First-principles data

Ti₂N₂O (Cmc2₁) | DD-PBE0 | theoretical band-gap energy 3.44 eV
InGa₆Sb₇ (R3m) | r2SCAN+D3(BJ)-ATM | theoretical band-gap energy 0.18 eV
rhombohedral LaAlO₃, under biaxial strain of -1.5% in the (0001) plane | GGA-PBEsol | theoretical band-gap energy 3.82 eV [measured: unstrained LaAlO3 (perovskite, R-3c): band gap = 5.6 eV]
SrN3Br (P21/m), on the lattice of SrN3Cl | HSE06 hybrid DFT | theoretical band-gap energy 5.05 eV
CaO (P6₃/mmc), (0001) biaxial strain, ε∥ = +1.5%, ε⊥ = 0 | HISS | theoretical band-gap energy 5.54 eV [measured: unstrained CaO (rock-salt, Fm-3m): band gap = 7.09 eV]
TaNi2Si2 (Fmmm) | HSE06 hybrid DFT | theoretical band-gap energy 0.00 eV
In4SeS3 (Pm) | HSE06+D3(BJ) | theoretical band-gap energy 1.49 eV
GaAlN₂ (R3̄m), 12 GPa | DD-RSH-CAM | theoretical band-gap energy 4.76 eV
MgCd₂STe₂ (Cm) | r2SCAN meta-GGA | theoretical band-gap energy 1.51 eV
Cd₂InBi (P4/mmm) | HSE12s | theoretical band-gap energy 0.00 eV
SrCaSi (F4̄3m) | OFR2 | theoretical band-gap energy 0.50 eV
Sn₃SeS₅ (P3m1), under biaxial strain of +0.75% in the (0001) plane | RS-DDH+SOC | theoretical band-gap energy 1.58 eV
Na2ZnSnSTe3 (Cm) | HISS | theoretical band-gap energy 1.20 eV
AgMgBO₃ (P1̄) | HSE06 hybrid DFT | theoretical band-gap energy 3.00 eV
CuSiO₃ (Pmma), uniaxial strain ∥ [010]: -1.5% | LC-ωPBE (remark: not the ground state) | theoretical band-gap energy 8.97 eV [measured: unstrained CuSiO3 (dehydrated dioptase, R-3): band gap = 3.52 eV (powder, 300 K, UV-VIS reflectance)]
Cu₄SnGeS₆ (Cm), under biaxial strain of +3% in the (100) plane | HSE06 hybrid DFT | theoretical band-gap energy 0.65 eV
Cu3Sn (P63/mmc), +1.5% biaxial strain in the (11-20) plane | GGA-PBEsol | theoretical band-gap energy 0.00 eV [measured: unstrained Cu3Sn (phase not stated): band gap = 0 eV (a metal, no gap)]
MoFe₂GaN (P4/mmm) | r2SCAN+SOC | theoretical band-gap energy 0.00 eV
MgTiF₆ (Fm3̄m) | WC | theoretical band-gap energy 4.69 eV
LaMnFePb₂ (I4̄m2) | GGA-PBEsol (remark: not the ground state) | theoretical band-gap energy 0.00 eV
ZnIn2SeS3 (Cm) | HSE06 hybrid DFT | theoretical band-gap energy 2.24 eV
KHF₂ (R3̄m) | DD-r2SCANH | theoretical band-gap energy 13.30 eV
Cu₃SbS₂Te₂ (Cmm2) | GGA-PBEsol | theoretical band-gap energy 0.00 eV
Rb₄K₂Au₄BrCl (Imm2) | r2SCAN meta-GGA | theoretical band-gap energy 1.01 eV
GaAl3BAs5 (R3m), -0.75% biaxial strain in the (0001) plane | HSE06 hybrid DFT | theoretical band-gap energy 1.03 eV
HfMoS₃Te (P3m1) | HSE06 hybrid DFT | theoretical band-gap energy 0.00 eV
BaSr3S4 (P4/mmm) | GW (G0W0 from PBEsol) | theoretical band-gap energy 3.68 eV
In₃Al₂P₃Sb₂ (R3m) | HSE12+SOC | theoretical band-gap energy 0.22 eV
HfRh (P2₁/m) | MS0 | theoretical band-gap energy 0.00 eV [measured: HfRh (phase not stated): band gap = 0 eV (a metal, no gap)]
TiTaCu (P4/nmm), on the lattice of TiWCu | r2SCAN meta-GGA | theoretical band-gap energy 0.00 eV
In3Ga5Se5S3 (P3m1), at 1 GPa | HSE06+D3(BJ) | theoretical band-gap energy 1.63 eV
Mn₆SiGe₂ (P6̄2m) | PBEsol+SOC | theoretical band-gap energy 0.00 eV